With PET-OMat-S (machine-learned potential), we obtain for cubic GeSi5N8 (F-43m) (uniaxial strain ∥ [111]: +1.6%) an atomic volume of 8.8 A^3/atom. Calculations on MgCu2SiS2Se2 (Fmm2) with HSE06 yield an atomic volume of 20.4 A^3/atom. In experiments on HgTe (F-43m), the volume is 33.85 Å³/atom (diffraction). With PBEsol, we obtain for cinnabar-type mercuric telluride an atomic volume of 30.0 A^3/atom. Experiment gives CaLi2 (Fd-3m) a volume of 28.94 Å³/atom (diffraction). With PBEsol, we obtain for cubic intermetallic CaLi2 (Fd-3m) an atomic volume of 27.2 A^3/atom. With optPBE-vdW, we obtain for rhombohedral Li2TlPBr6 (R-3) an atomic volume of 30.5 A^3/atom. Calculations on rhombohedral RbIF6 (R-3) with r2SCAN+D3(BJ)-ATM yield an atomic volume of 16.5 A^3/atom. With CHGNet 0.3.0 (machine-learned potential), we obtain for trigonal In3Al3NP5 (P3m1) an atomic volume of 21.5 A^3/atom. With PBEsol, we obtain for cubic intermetallic Ta6RuCo (Pm-3) an atomic volume of 16.3 A^3/atom. With PET-OMAD-S (machine-learned potential), we obtain for rhombohedral In4NAs2Bi (R3m) an atomic volume of 26.7 A^3/atom. Calculations on Al6N5P (P31m) (+2.4% biaxial strain in the (0001) plane) with LAK yield an atomic volume of 12.2 A^3/atom. Calculations on cubic Hf3SnO8 (hafnium tin oxide) (P-43m) with revTPSS yield an atomic volume of 11.1 A^3/atom. With PBEsol, we obtain for rhombohedral V2ZnN (vanadium zinc nitride) (R-3m) an atomic volume of 11.3 A^3/atom. Calculations on monoclinic Li2BiSbTe4 (P2/m) with SevenNet-0 (machine-learned potential) yield an atomic volume of 29.3 A^3/atom. With r2SCAN, we obtain for cubic intermetallic MnSn (P213) an atomic volume of 19.5 A^3/atom. Calculations on hexagonal PdB3 (palladium boride) (P-6m2) with LDA yield an atomic volume of 8.4 A^3/atom. With r2SCAN+D3(BJ), we obtain for tetragonal AlB2N3 (P-4m2) (biaxially strained by +0.5% in the (001) plane) an atomic volume of 7.3 A^3/atom. With PBEsol+D3, we obtain for trigonal Mg5ZnO6 (magnesium zinc oxide) (P-3m1) an atomic volume of 9.4 A^3/atom. With MS-PBEl, we obtain for AuMnO2 (C2/m) (remark: not the ground state) an atomic volume of 12.8 A^3/atom. With TPSS, we obtain for hexagonal SrPdP (strontium palladium phosphide) (P63/mmc) an atomic volume of 22.2 A^3/atom. Calculations on hexagonal V2NAs (P63/mmc) with r2SCAN yield an atomic volume of 11.6 A^3/atom. With optB88-vdW, we obtain for K2MgZnAu2Se4 (C222) an atomic volume of 26.9 A^3/atom. With LAK, we obtain for cubic HgMg3Te4 (mercury magnesium telluride) (P-43m) an atomic volume of 35.4 A^3/atom. Calculations on orthorhombic Ta3WSi2 (tantalum tungsten silicide) (Fmm2) with PBEsol yield an atomic volume of 15.4 A^3/atom. Calculations on tetragonal CdAs2 (cadmium diarsenide) (I4122) with PET-OMAD-S (machine-learned potential) yield an atomic volume of 24.8 A^3/atom.